| compound | symmetry | case | expt. | functional | result |
|---|---|---|---|---|---|
| Ta5W(0 1 0) slab | Cmmm, No. 65 | 13.9 Å thick layer | - | r2SCAN+SOC | work function 4.9 eV |
| orthorhombic antiperovskite Sr3SiO | - | - | a = 7.117, b = 10.074, c = 7.125 Å (diffraction, on the paper's own axes) | HSE06 hybrid DFT | lattice constant a 7.135 Å; lattice constant b 10.09 Å; lattice constant c 7.117 Å; density 3.981 g/cm³; mean distance to the nearest neighbour 2.682 Å; shortest distance between two atoms 2.555 Å |
| Ca2Au2AsSb(11-20) slab | P3m1, No. 156 | 9.0 Å thick layer | - | DFT (PBEsol) | mean distance to the nearest neighbour 2.685 Å; distance between the film's outermost nuclei 7.623 Å; shortest distance between two atoms 2.451 Å |
| MgZrN2 | I41/amd | (101) surface, 4.0 Å film | - | HISS | electron affinity 1.9 eV |